First-principles data

When Cs2AuF (R-3m) is calculated with vdW-DF2, the harmonic mean of the directional hole effective masses is 2.634 m₀, the Hill-averaged shear modulus GH is 7.20 GPa, the aggregate Young's modulus Y (VRH) is 19.29 GPa, the C11 is 27.65 GPa and the C12 is 14.13 GPa.
When Zr2CoSi2 (C2/m, No. 12) (uniaxial [010] strain of +1.6%, laterally clamped) is calculated with DFT (r2SCAN), the lowest zone-center optical phonon frequency (negative if imaginary) is 124.2 cm-1.
We ran GFN1-xTB (tight binding) on B2PN (I-42d) and found that its harmonic mean of the directional hole effective masses is 1.415 m₀, its Hill-averaged shear modulus GH is 205.2 GPa, its aggregate Young's modulus Y (VRH) is 480.5 GPa, its C11 is 462.4 GPa and its C12 is 133.1 GPa.
When Hg5ZnSe2Te4 (P3m1, No. 156) is calculated with PET-OMAD-S (machine-learned potential), the ΔEf is -0.19 eV/atom.
When RbSrMgIn (F-43m) (on the lattice of BaSrMgIn) is calculated with DFT (LDA), the DOS within ~0.2 eV of EF is 0.935 states/eV per atom and the ⟨vF⟩ is 3.907 10⁵ m/s.
We ran r2SCAN+D3(BJ) on CaBiAsO6 (P312, No. 149) and found that its average electron effective mass is 0.46 m₀.
When CaSc2O4 (calcium scandium oxide) (Fd-3m, No. 227) is calculated with rigid-ion Morse (force field), the cell volume per atom is 13.5 A^3/atom. In experiments on CaSc2O4 (Pnma), the volume is 12.20 Å³/atom (diffraction).
We ran DFT (r2SCAN) on zinc-blende ZnS (-3% axial strain in the [001] direction) and found that its cell volume per atom is 19.4 A^3/atom. As measured, unstrained ZnS (F-43m) has a volume of 19.78 Å³/atom (diffraction).
When Pb4Se3Te (R-3m) is calculated with DFT (LDA) (remark: doubtful: it includes the strain energy of another functional's geometry), the ΔEf is -0.48 eV/atom.
When Cs4Ca2TeS3 (Cm, No. 8) is calculated with DFT-PBEsol, the ΔEf is -1.42 eV/atom.
We ran DFT (r2SCAN) on VFe2 (I4/mmm, No. 139) (remark: doubtful; without LO-TO splitting) and found that its highest-frequency Γ mode without LO–TO splitting is 302 cm-1.
We ran DFT-PBEsol on RbHgScF6 (P312, No. 149) (uniaxial [11-20] strain of +2.4%, laterally clamped) (remark: without LO-TO splitting) and found that its highest-frequency Γ mode without LO–TO splitting is 465 cm-1.